With PBEsol, we obtain for a neutral Sc vacancy (next to 7 Ag, 1 Cu and 6 Sc) in Sc6Ag5Cu (Immm) (24-atom cell, from the pure elements) a defect formation energy of 1.80 eV. Calculations on CsLiTlBi (R3m) with HSE06 yield a calculated smallest direct gap of 1.070 eV and a hole mass (harmonic mean over directions) of 0.351 m_e. With LDA, we obtain for a (11-20)-oriented surface of Y2PTe (R-3m) (4.1 Å film) (remark: doubtful: it includes the strain energy of another functional's geometry) a surface energy of 1.19 J/m². With PBEsol, we obtain for a V_Sr^× center in Sr2Cu4GeAs3 (P-4m2) (30-atom cell) a density of states within about 0.4 eV of the Fermi level of 0.354 states/eV per atom. Calculations on Fe substituting for Pd (site 2 of 2) in Pd2Al (Pnma) (1 in 16) with PBEsol yield a density of states within about 0.4 eV of the Fermi level of 0.440 states/eV per atom, a spin polarisation near the Fermi level of -20.48 %, a net spin moment of the cell of 2.907 μB and a largest spin moment on one atom of 2.640 μB. Calculations on MgHg3S3Se (R3m) with B3LYP yield a calculated widest gap near the Fermi level of 0.745 eV and a calculated gap between filled and empty levels of 0.745 eV. Calculations on the (001) surface of Sc3InN4 (Pmmn) (12.7 Å film) with HSE06 yield a calculated smallest direct gap of 0.730 eV. With r2SCAN, we obtain for a (100)-oriented surface of Sc2Pd2Sn (P4/mbm) (15.0 Å film) a mean distance to the nearest neighbour of 2.756 Å, a distance between the film's outermost nuclei of 13.30 Å and a shortest distance between two atoms of 2.650 Å. Calculations on a (110)-oriented surface of MoNi2Zn (P4/mmm) (5.6 Å film) with PBEsol yield a surface energy of 2.56 J/m². With r2SCAN, we obtain for a La_Te^× center (next to 4 Ca and 2 La) in CaLa4Te5 (I4/mmm) (50-atom cell) a density of states within about 0.4 eV of the Fermi level of 0.635 states/eV per atom. Calculations on the (010) surface of ScPdP (Pnma) (7.6 Å film) with r2SCAN+SOC (remark: doubtful: it includes the strain energy of another functional's geometry) yield a surface energy of 1.78 J/m². With HSEsol, we obtain for a (100)-oriented surface of LaMnFeSi2 (I-4m2) (7.9 Å film) a net moment of 1.27 μB per atom. Calculations on Al2PSb (Pmn21) with PBEsol yield a mean electron mass of 0.27 electron masses. With r2SCAN, we obtain for a (010)-oriented surface of Ag2HgSiS3Se (Cm) (3.9 Å film) an ionization potential of 5.82 eV. Calculations on Hf4SSe6Te (P3m1) with HSE06+D3(BJ) yield a density of states within about 0.4 eV of the Fermi level of 0.131 states/eV per atom. With r2SCAN, we obtain for Sr3PbZr4Se12 (Pm) an energy of formation of -1.71 eV per atom. With r2SCAN, we obtain for a (100)-oriented surface of AgHg2BSe4 (I-4) (11.5 Å film) an ionization potential of 5.66 eV. With r2SCAN, we obtain for Sc4Pd3Zn (P4/mmm) a lattice constant a of 3.340 Å and a lattice constant c of 12.95 Å. Calculations on a (11-20)-oriented surface of Sc4Au2AgGa (R-3m) (9.5 Å film) with HSE06 (remark: doubtful: it includes the strain energy of another functional's geometry) yield a surface energy of 1.22 J/m². Calculations on a (11-20)-oriented surface of BaFeTeO6 (P312) (7.6 Å film) with r2SCAN+rVV10 yield a net moment of 0.44 μB per atom. With PBEsol, we obtain for a (110)-oriented surface of Ti5Ru4Pd (P4/mmm) (8.7 Å film) a calculated band gap of 0.00 eV. Calculations on a La_i^× center in La2Pt3Zn2 (P21/m) (28-atom cell) with BEEF-vdW yield a density of states within about 0.4 eV of the Fermi level of 0.540 states/eV per atom. Calculations on hcp Ni (P63/mmc) with r2SCAN yield a density of states within about 0.4 eV of the Fermi level of 1.394 states/eV per atom, a spin polarisation near the Fermi level of -78.94 % and a largest spin moment on one atom of 0.782 μB. In the lab, Ni (Fm-3m) shows an ordered moment of 0.62 μB (for Ni, neutron scattering). Calculations on Nb8Au (I4/mmm) with r2SCAN yield a density of states within about 0.2 eV of the Fermi level of 0.839 states/eV per atom. Calculations on the (001) surface of NiV2O6 (C2/c) (8.0 Å film) with PBEsol yield an electron affinity of 6.73 eV. With r2SCAN-L, we obtain for a Bi_As center (8-fold site) in WAs2 (C2/m) (1 in 24) (remark: doubtful: it includes the strain energy of another functional's geometry) a substitution energy of 1.57 eV. With r2SCAN, we obtain for a Li_Au center (site 4 of 5) in Mg3Au12In (P4/mmm) (1 in 24) a density of states within about 0.4 eV of the Fermi level of 0.300 states/eV per atom. Calculations on a (100)-oriented surface of In2PSb (C2) (4.4 Å film) with PBEsol yield an ionization potential of 5.08 eV. With PBEsol, we obtain for O substituting for F (next to 1 Co and 2 Mg) in MgCoF4 (Cmmm) (under +1% of biaxial strain in the (001) plane ({001} on the underlying tetragonal axes), 6.25% O) (remark: doubtful: the result may have an error that comes from the set-up or the analysis) a largest spin moment on one atom of 2.598 μB. With MVS, we obtain for Ca3YZr2N6 (C2/m) a calculated band gap of 0.00 eV. With r2SCAN, we obtain for a Pt_Cu center in stannite Cu2HgGeS4 (I-42m) (25% Pt) a calculated gap between filled and empty levels of 0.000 eV. With PET-OMat-S (machine-learned potential), we obtain for Ca3RhCu (P21/m) a volume of 25.1 Å³ per atom.